crystal & symmetry & case & functional & remark & result & observed \\
\hline
CuPt-ordered InGaSb2 & R3m & -2.25% biaxial strain in the (0001) plane, other dimensions held & LDA (VWN) & - & theoretical band gap 0.00 eV & unstrained Ga0.5In0.5Sb (alloy, F-43m): band gap 0.34 eV \\
stannite-type copper manganese tin sulfide & - & - & WC & - & density of states within about 0.2 eV of the Fermi level 0.107 states/eV per atom; spin polarisation near the Fermi level 16.83 %; largest spin moment on one atom 4.242 μB & ordered moment 4.28 μB (for Mn, at 2 K, by neutron diffraction, on a single crystal) \\
MgZn4S4Se & R3m & +0.75% biaxial strain in the (10-10) plane & MACE-MPA-0 (machine-learned potential) & - & volume 21.7 Å³ per atom & - \\
Sr$_{2}$OsO$_{2}$S$_{2}$ & No. 44 & - & DFT-PBE & - & formation energy -1.48 eV per atom & - \\
cubic aluminium antimonide & - & - & HSEsol & - & theoretical smallest direct gap 2.274 eV & smallest direct gap 2.22 eV \\
MgZnTe$_{2}$ & No. 156 & - & PBE0 & - & theoretical smallest direct gap 2.758 eV & - \\
FeBF5 & P4/n & - & DFT (r2SCAN) & - & net magnetic moment 0.00 μB per atom & - \\
TcNBr & P-6m2 & - & rVV10 & - & density of states within about 0.2 eV of the Fermi level 0.811 states/eV per atom & - \\
Ba$_{2}$TiPbO$_{6}$ & No. 38 & ε_[100] = -4.5%, uniaxial & DFT-PBEsol & doubtful & mean electron effective mass 0.64 electron masses & - \\
WC-type vanadium monocarbide & - & (0001) biaxial strain, ε$_{∥}$ = +2%, ε$_{⊥}$ = 0 & WC & - & density of states within about 0.2 eV of the Fermi level 0.682 states/eV per atom; mean Fermi velocity 2.744 10⁵ m/s; spin polarisation near the Fermi level -6.17 %; largest spin moment on one atom 0.660 μB; energy relative to the unstrained cell 13.30 meV/atom; mean in-plane stress, positive in tension 11.35 GPa & - \\
CdHgBr$_{2}$I$_{2}$ & No. 115 & -1.5% isotropic strain within the (001) plane & PBE+D3(BJ) & without LO-TO splitting & highest zone-center phonon frequency 173 cm⁻¹ & - \\
In$_{3}$GaP$_{4}$ & No. 47 & - & PW91 & - & density of states within about 0.2 eV of the Fermi level 0.358 states/eV per atom & - \\
NiAs-type manganese(II) selenide & No. 194 & - & PET-OMat-S (machine-learned potential) & - & volume 19.1 Å³ per atom & MnSe (P63mc): volume 24.70 Å³/atom (diffraction) \\
RuNi$_{3}$Si$_{8}$ & No. 123 & - & MACE-MPA-0 (machine-learned potential) & - & volume 13.9 Å³ per atom & - \\
PbTi2SnO6 & P4mm & -0.75% biaxial strain in the (110) plane & HSEsol & - & theoretical smallest direct gap 2.926 eV & - \\
nickel monoxide (NiO) & - & ultrathin sheet, in the SnO lattice & WC & doubtful: the cell isn't fully relaxed & density of states within about 0.2 eV of the Fermi level 1.592 states/eV per atom; spin polarisation near the Fermi level -10.39 %; largest spin moment on one atom 1.025 μB & - \\
tungsten disulphide (WS$_{2}$) & - & ultrathin sheet & Stillinger-Weber (force field) & without LO-TO splitting & highest zone-center phonon frequency 486 cm⁻¹ & - \\
FeS & P63/mmc & - & DFT (r2SCAN) & - & density of states within about 0.2 eV of the Fermi level 0.784 states/eV per atom; mean Fermi velocity 2.872 10⁵ m/s & - \\
HfZrTi$_{2}$O$_{8}$ & No. 6 & ε_[001] = -2%, uniaxial & DFT-PBEsol & - & volume 18.6 Å³ per atom & - \\
PdCd & P-6m2 & - & revPBE & - & elastic Debye temperature 197.4 K & - \\
CSi$_{3}$ & No. 146 & - & GFN1-xTB (tight binding) & - & volume 16.0 Å³ per atom & - \\
MgZnSi$_{2}$N$_{4}$ & No. 4 & ε_[100] = +1.6%, uniaxial & PET-OMAD-S+D3(BJ) (machine-learned potential) & - & energy relative to the unstrained cell 2.270 meV/atom; uniaxial stress, positive in tension 4.393 GPa & - \\
LuAl$_{3}$O$_{6}$ & No. 146 & - & DFT-PBEsol & - & volume 9.6 Å³ per atom & - \\
LiAg$_{2}$ & No. 191 & - & DFT-PBEsol & - & formation energy -0.06 eV per atom & - \\
Nb$_{3}$N$_{2}$ & No. 166 & - & DFT-PBE & - & lattice constant a 3.114 Å; lattice constant c 22.45 Å; density 8.102 g/cm³; mean distance to the nearest neighbour 2.175 Å; shortest distance from Nb to its first shell of neighbours 2.164 Å; longest distance from Nb to its first shell of neighbours 2.218 Å & - \\
CoV2O6 & C2/m & - & DFT (LDA) & doubtful: it includes the strain energy of another functional's geometry & formation energy -2.25 eV per atom & - \\
Sc$_{4}$InN$_{5}$ & No. 87 & (001) biaxial strain, ε$_{∥}$ = +2%, ε$_{⊥}$ = 0 & hybrid DFT (HSE06) & - & theoretical smallest direct gap 2.592 eV & - \\
Al$_{4}$Sb$_{3}$P & No. 38 & ordered Imm2 structure & DFT-PBEsol & - & formation energy -0.17 eV per atom & - \\
GeSi$_{7}$ & No. 25 & +4.5% [100]/[010] shear strain & DFT-PBEsol & - & lowest optical phonon at the zone centre (negative if imaginary) 102.4 cm⁻¹ & - \\
PdNiGeSi & No. 26 & uniaxial strain ∥ [100]: +2.4%, transverse dimensions constant & DFT-PBE & - & theoretical band gap 0.00 eV & - \\
BiSbSeTe$_{2}$ & No. 160 & +3.6% isotropic strain within the (0001) plane & PBE+D3(BJ) & without LO-TO splitting & highest zone-center phonon frequency 157 cm⁻¹ & - \\
CdAs & No. 61 & - & PET-OMAD-S (machine-learned potential) & - & shear modulus (Hill average) 18.93 GPa; Young's modulus (Hill average) 51.18 GPa & - \\